formula; symmetry; case; functional; remark; result; expt.
orthorhombic Zr2HfC3; Immm; -; MS-B86bl; -; E_f -0.95 eV per atom; -
cubic IrAsS; P213; keeping the IrSbS lattice; DFT (PBEsol); -; static εr 21.8; -
wurtzite magnesium telluride; P63mc; -; DFT (r2SCAN); -; V/N 33.7 Å3/atom; volume 32.42 Å³/atom (diffraction)
AgNa2LaI6; R3; -; r²SCAN+D3(BJ); doubtful: it includes the strain energy of another functional's geometry; E_f -1.53 eV per atom; -
tetragonal AuAg4; I4/m; pressurized to 2.5 GPa; mBEEF; -; mean density of states in a window of roughly ±0.2 eV centred on EF 0.251 states/eV per atom; -
tetragonal Ca2CuZnO4; P4/mmm; -; DFT (r2SCAN); -; mean density of states in a window of roughly ±0.2 eV centred on EF 0.096 states/eV per atom; -
monoclinic ordered MgBiAs0.5P0.5; C2; -; DFT (r2SCAN); doubtful: the cell and its end members may not have kept one structure; enthalpy of mixing ΔH_mix from the C2 end members Mg2AsP3 and Mg2Bi3As 21.74 meV per atom; -
rhombohedral FrOsF6; R-3m; -; MN15-L; doubtful; directional harmonic mean hole mass ⟨1/mh*⟩⁻¹ 7.307 m_0; -
monoclinic La2YRu3Si6; C2/m; -; DFT (PBEsol); -; bulk elastic modulus 131 GPa; -
monoclinic MgAl2HfN4; P2/m; -; DFT (PBEsol); -; "directional harmonic mean hole mass ⟨1/mh*⟩⁻¹ 0.467 m_0; Hill shear modulus 164.0 GPa; Hill-averaged Young's modulus 397.5 GPa; highest Γ-point phonon frequency of the simulation cell 725.4 cm^-1; νH 0.212; polycrystalline longitudinal sound velocity 8.161 km s⁻¹"; -
tetragonal V3Mn; P4/mmm; -; hybrid DFT (HSE06); -; θD from the mean sound velocity 517.3 K; -
orthorhombic Ag2MgGeS2Te2; Fmm2; -; hybrid DFT (HSE06); -; calculated minimum direct band gap 0.849 eV; -
CaCuSb; P63/mmc; -; r²SCAN+D3(BJ); doubtful: it includes the strain energy of another functional's geometry; E_f -0.79 eV per atom; -
ZrTi2Se6; R-3; +4.5% biaxial strain in the (0001) plane, other dimensions held; r²SCAN+D3(BJ); -; "mean nearest-neighbor separation 2.610 Å; shortest Se nearest-neighbour distance 2.598 Å; largest Se–ligand distance in the first coordination shell 2.706 Å"; -
rhombohedral ZnCN2 (zinc carbodiimide); R-3m; -2.4% equibiaxial strain in (11-20); B3LYP; -; calculated electronic band gap 3.58 eV; unstrained ZnCN2 (I-42d): band gap 4.32 eV (indirect gap)
orthorhombic ordered KNa0.5Li0.5S0.5Se0.5; Pmm2; under biaxial strain of +1% in the (100) plane, other dimensions fixed; DFT (PBEsol); -; "min. optical phonon freq. at Γ (imag. as negative) 75.01 cm^-1; average electronic part of the relative permittivity 3.827; directionally averaged long-wavelength refractive index 1.956"; -
tetragonal Rb3NbO4; I4/mmm; -; optB88-vdW; without LO-TO splitting; highest Γ-point phonon frequency 754 cm^-1; -
tetragonal ordered GaP0.25As0.5Sb0.25; I-4; -; GFN1-xTB (tight binding); -; "Hill shear modulus 29.46 GPa; Hill-averaged Young's modulus 75.85 GPa; elastic stiffness c11 86.96 GPa; elastic stiffness c12 45.90 GPa; elastic stiffness c13 45.87 GPa; elastic stiffness c33 86.00 GPa"; -
cubic TiMnRhPb; F-43m; -; optB88-vdW; -; "elastic stiffness c44 72.23 GPa; νH 0.328; polycrystalline longitudinal sound velocity 4.847 km s⁻¹; aggregate shear-wave velocity VS 2.454 km s⁻¹; θD from the mean sound velocity 327.5 K"; -
trigonal ReVS3Te; P3m1; -; r²SCAN+D3(BJ); -; "mean density of states in a window of roughly ±0.2 eV centred on EF 0.485 states/eV per atom; spin polarisation near the Fermi level -17.72 %; Hill shear modulus 21.37 GPa; Hill-averaged Young's modulus 55.82 GPa; elastic stiffness c11 127.2 GPa; elastic stiffness c12 78.34 GPa"; -
YIn2GaN4; Pm; -; hybrid DFT (HSE06); -; calculated electronic band gap 1.76 eV; -
ScYS3; R3c; -; PET-OMat-S (machine-learned potential); -; E_f -1.98 eV per atom; -
orthorhombic CoNiB2; Pmn21; -; DFT (PBEsol); without LO-TO splitting; highest Γ-point phonon frequency 773 cm^-1; -
hexagonal TaNi5; P-62m; -1.5% uniaxial strain parallel to [0001]; DFT (PBEsol); -; "mean density of states in a window of roughly ±0.2 eV centred on EF 0.749 states/eV per atom; energy difference ΔE with respect to the unstrained lattice 2.523 meV per atom; tension-positive uniaxial stress -4.780 GPa"; -